{"formula": "B8 MgTe", "xc": "LDA", "remark": "without LO-TO splitting", "highest zone-center phonon [cm⁻¹]": 310}
{"formula": "Hf4TaNbC6", "sg": "C2/m", "xc": "HSE06", "remark": "without LO-TO splitting", "highest zone-center phonon [cm⁻¹]": 723}
{"formula": "Sn2Pb3Si3", "sg": "Cmm2", "case": "under biaxial strain of -0.5% in the (001) plane", "xc": "r2SCAN", "remark": "without LO-TO splitting", "highest zone-center phonon [cm⁻¹]": 372}
{"formula": "GeSiS4", "sg": "I-4", "xc": "PET-OMAD-S (machine-learned potential)", "remark": "without LO-TO splitting", "highest zone-center phonon [cm⁻¹]": 519}
{"formula": "HfZr2C3", "sg": "P3m1", "case": "under biaxial strain of -0.8% in the (0001) plane", "xc": "HSE06", "remark": "without LO-TO splitting", "highest zone-center phonon [cm⁻¹]": 695}
{"formula": "CdZn3Se2Te2", "sg": "Cm", "case": "under biaxial strain of +1.2% in the (001) plane", "xc": "PBEsol", "remark": "without LO-TO splitting", "highest zone-center phonon [cm⁻¹]": 205}
{"formula": "HfTa3Nb4", "sg": "P4/mmm", "xc": "PET-OMat-S (machine-learned potential)", "remark": "without LO-TO splitting", "highest zone-center phonon [cm⁻¹]": 178}
{"formula": "SrPbSn2O6", "sg": "R3", "xc": "r2SCAN", "remark": "without LO-TO splitting", "highest zone-center phonon [cm⁻¹]": 611}
{"formula": "NbV3C4", "sg": "Pmm2", "xc": "r2SCAN", "remark": "without LO-TO splitting", "highest zone-center phonon [cm⁻¹]": 700}
{"formula": "cubic GaSb", "xc": "PBEsol", "remark": "without LO-TO splitting", "highest zone-center phonon [cm⁻¹]": 219, "measured": "highest zone-centre phonon = 225.6 cm⁻¹ (zinc blende, Raman scattering)"}
{"formula": "Ti4IrAg", "sg": "P4/mmm", "case": "P = 2 GPa", "xc": "HSE06", "remark": "without LO-TO splitting", "highest zone-center phonon [cm⁻¹]": 373}
{"formula": "BaAu2Si", "sg": "Pmmn", "xc": "SevenNet-l3i5 (machine-learned potential)", "remark": "without LO-TO splitting", "highest zone-center phonon [cm⁻¹]": 246}
{"formula": "TiNbMoGe", "sg": "P4mm", "xc": "HSE06", "remark": "without LO-TO splitting", "highest zone-center phonon [cm⁻¹]": 280}
{"formula": "AgCuMgSnTe4", "sg": "I-4", "case": "-1% axial strain in the [001] direction", "xc": "PBEsol", "remark": "without LO-TO splitting", "highest zone-center phonon [cm⁻¹]": 252}
{"formula": "BaPt2Au4", "sg": "I4/mmm", "xc": "MACE-MPA-0 (machine-learned potential)", "remark": "without LO-TO splitting", "highest zone-center phonon [cm⁻¹]": 146}
{"formula": "AlN", "sg": "F-43m", "xc": "r2SCAN", "remark": "without LO-TO splitting", "highest zone-center phonon [cm⁻¹]": 667, "measured": "AlN (F-43m): highest zone-centre phonon = 646 cm⁻¹ (film, infrared spectroscopic ellipsometry)"}
{"formula": "Ca2ZnO3", "sg": "P-3m1", "xc": "rigid-ion Morse (force field)", "remark": "without LO-TO splitting", "highest zone-center phonon [cm⁻¹]": 634}
{"formula": "Ga4Al3NAs6", "sg": "R3m", "xc": "r2SCAN", "remark": "without LO-TO splitting", "highest zone-center phonon [cm⁻¹]": 595}
{"formula": "Ba3Zn3AsP2H3", "sg": "R3", "xc": "PBEsol", "remark": "without LO-TO splitting", "highest zone-center phonon [cm⁻¹]": 1153}
{"formula": "CsLuO2", "sg": "P63/mmc", "case": "on the lattice of RbLuO2", "xc": "PBEsol", "remark": "without LO-TO splitting", "highest zone-center phonon [cm⁻¹]": 515}
{"formula": "SnZnO2", "sg": "P63mc", "xc": "rVV10", "remark": "without LO-TO splitting", "highest zone-center phonon [cm⁻¹]": 473}
{"formula": "Ta2Pd", "sg": "P4/nmm", "case": "sheared by +1.5% between the [001] and [100] axes", "xc": "PBEsol", "remark": "without LO-TO splitting", "highest zone-center phonon [cm⁻¹]": 191}
{"formula": "Ba3Y", "sg": "P-6m2", "xc": "r2SCAN", "remark": "without LO-TO splitting", "highest zone-center phonon [cm⁻¹]": 102}
{"formula": "NbW2", "sg": "C2/m", "xc": "PBEsol", "remark": "without LO-TO splitting", "highest zone-center phonon [cm⁻¹]": 265}
{"formula": "PtTe", "sg": "R-3m", "case": "uniaxial [1-100] strain of +2.4%, laterally clamped", "xc": "rVV10", "remark": "without LO-TO splitting", "highest zone-center phonon [cm⁻¹]": 157, "measured": "PtTe (R-3m): highest zone-centre phonon = 185.1 cm⁻¹ (film, Raman)"}
{"formula": "RhNiCuSi", "sg": "F-43m", "xc": "PET-OMat-S (machine-learned potential)", "remark": "without LO-TO splitting", "highest zone-center phonon [cm⁻¹]": 265}
{"formula": "ZrSi2-type HfGe2", "case": "+2% axial strain in the [001] direction", "xc": "PBEsol", "remark": "without LO-TO splitting", "highest zone-center phonon [cm⁻¹]": 231}
{"formula": "Ga2O3", "sg": "R-3", "xc": "PBEsol", "remark": "without LO-TO splitting", "highest zone-center phonon [cm⁻¹]": 663, "measured": "Ga2O3 (β, C2/m): highest zone-centre phonon = 763 cm⁻¹ (298 K, Ag(10), highest Raman-active mode)"}
{"formula": "AgCu2In", "sg": "Ama2", "xc": "PET-MAD-S 1.6 (machine-learned potential)", "remark": "without LO-TO splitting", "highest zone-center phonon [cm⁻¹]": 196}
{"formula": "FePd2Cu", "sg": "P4/mmm", "case": "-0.75% axial strain in the [001] direction", "xc": "EAM (force field)", "remark": "without LO-TO splitting", "highest zone-center phonon [cm⁻¹]": 246}
{"formula": "AgSbS", "sg": "C2/m", "xc": "LDA", "remark": "doubtful: it relaxed to a cell whose proportions differ from the given one's by over 8%; without LO-TO splitting", "highest zone-center phonon [cm⁻¹]": 266}
{"formula": "Ag2AuTlTiS4", "sg": "P-42m", "xc": "MACE-MPA-0 (machine-learned potential)", "remark": "without LO-TO splitting", "highest zone-center phonon [cm⁻¹]": 354}